Computed values

We ran HSE on YAl3O6 (space group C2/c, No. 15) and found that its computed Eg (direct) is 6.54 eV. We ran HSE on Na2SiAs2 (space group Ibam, No. 72) and found that its computed Eg (direct) is 1.59 eV and its computed SOC-corrected band gap is 1.28 eV. We ran HSE on BaMnO4 (space group Pnma, No. 62) and found that its computed Eg (direct) is 1.93 eV, its mass density is 4.59 g/cc and its energy relative to the most stable decomposition products is 149 meV/atom. Measurements on BaMnO4 (Pnma) find a density of 4.851 g/cm³. We ran HSE on K3V3O8 (space group P-3m1, No. 164) and found that its computed Eg (direct) is 2.75 eV. When Mg3V2O8 (space group C2/m, No. 12) is calculated with HSE, the computed Eg (direct) is 4.99 eV. Experimentally, Mg3V2O8 (Cmce) has an optical gap of 3.85 eV (fundamental absorption boundary, optical absorption). When defect chalcopyrite CdGa2Te4 is calculated with HSE, the computed Eg (direct) is 2.00 eV and the computed SOC-corrected band gap is 1.69 eV. When Li4Zr3O8 (space group P2/c, No. 13) is calculated with HSE, the computed Eg (direct) is 5.49 eV and the computed SOC-corrected band gap is 5.42 eV. When YNbN2 (space group P63/mmc, No. 194) is calculated with r2SCANh, the computed Eg (direct) is 0.81 eV, the computed SOC-corrected band gap is 0.44 eV, the mass density is 7.20 g/cc and the energy relative to the most stable decomposition products is 4 meV/atom. When SrCa3Hf4O12 (space group Pm, No. 6) is calculated with HSE, the computed Eg (direct) is 6.07 eV. We ran HSE on perovskite CaZrS3 (space group Pnma) and found that its computed Eg (direct) is 2.03 eV, its mass density is 3.41 g/cc and its energy relative to the most stable decomposition products is 45 meV/atom. When BaCu2O2 (space group I41/amd, No. 141) is calculated with r2SCANh, the computed Eg (direct) is 2.34 eV, the mass density is 5.99 g/cc and the energy relative to the most stable decomposition products is -20 meV/atom. We ran HSE on SnWO4 (space group Pnna) and found that its computed Eg (direct) is 2.11 eV and its computed SOC-corrected band gap is 2.00 eV. In the lab, it shows a band gap of 1.7 eV (α, approximate). In the lab, SnWO4 (β, P213) shows a band gap of 2.7 eV (approximate). We ran HSE on spinel CdFe2O4 (space group Fd-3m) and found that its computed Eg (direct) is 3.44 eV, its mass density is 5.79 g/cc and its energy relative to the most stable decomposition products is -3 meV/atom. Measurements on it find a density of 5.76 g/cm³ (spinel, X-ray density). Measurements on CdFe2O4 (alloy, Fd-3m) find a smallest direct gap of 2.1 eV (film, 130 nm, optical absorption). We ran HSE on Ba2GeTe2Se2 (space group P21/m, No. 11) and found that its computed Eg (direct) is 1.57 eV. When double perovskite Pb2MgTeO6 (space group Fm-3m, No. 225) is calculated with HSE06+D3, the computed Eg (direct) is 4.22 eV, the computed SOC-corrected band gap is 3.82 eV, the mass density is 8.94 g/cc and the energy relative to the most stable decomposition products is -10 meV/atom. We ran PBE0 on In2HfO5 (space group Pnma, No. 62) and found that its computed Eg (direct) is 3.89 eV, its mass density is 7.93 g/cc and its energy relative to the most stable decomposition products is 118 meV/atom.